{"compound": "Na6LaSb3", "space_group": "R-3m", "method": "HSE06", "calculated least direct gap [eV]": 1.15, "density [g/cm³]": 3.92, "energy above competing phases [meV/atom]": 56}
{"compound": "AsP", "space_group": "Pnma", "method": "HSE06", "calculated least direct gap [eV]": 0.61, "experiment": "AsP (alloy, Cmce): band gap 0.23 eV (FTIR absorption)"}
{"compound": "HgNiO3", "space_group": "R-3", "method": "r²SCAN+U", "calculated least direct gap [eV]": 1.17}
{"compound": "GeSeS", "space_group": "No. 164", "method": "r2SCAN", "calculated least direct gap [eV]": 1.88}
{"compound": "Li2LaGaS4", "space_group": "I-42m", "method": "HSE06", "calculated least direct gap [eV]": 3.24, "density [g/cm³]": 3.66, "energy above competing phases [meV/atom]": 30}
{"compound": "(OF₃)(PF₆)", "space_group": "No. 173", "method": "HSE06", "calculated least direct gap [eV]": 2.62}
{"compound": "AcGaO₃", "space_group": "No. 221", "method": "HSE06", "calculated least direct gap [eV]": 5.01}
{"compound": "La₂ZnO₄", "space_group": "No. 62", "method": "HSE06", "calculated least direct gap [eV]": 4.40, "calculated band gap with spin-orbit coupling [eV]": 4.36, "density [g/cm³]": 5.60, "energy above competing phases [meV/atom]": 36}
{"compound": "AuAlTe₂", "space_group": "No. 122", "method": "HSE06", "calculated least direct gap [eV]": 1.19}
{"compound": "LiBeP", "space_group": "No. 186", "method": "HSE06+D3", "calculated least direct gap [eV]": 2.36, "density [g/cm³]": 2.34, "energy above competing phases [meV/atom]": 9, "experiment": "LiBeP (anti-PbFCl type, P4/nmm): density 1.98 g/cm³"}
{"compound": "SrSb₂Te₁₀", "space_group": "No. 20", "method": "HSE06", "calculated least direct gap [eV]": 0.99, "calculated band gap with spin-orbit coupling [eV]": 0.57}
{"compound": "Y₂AlTeSeBr₃Cl₂", "space_group": "No. 5", "method": "HSE06", "calculated least direct gap [eV]": 3.65}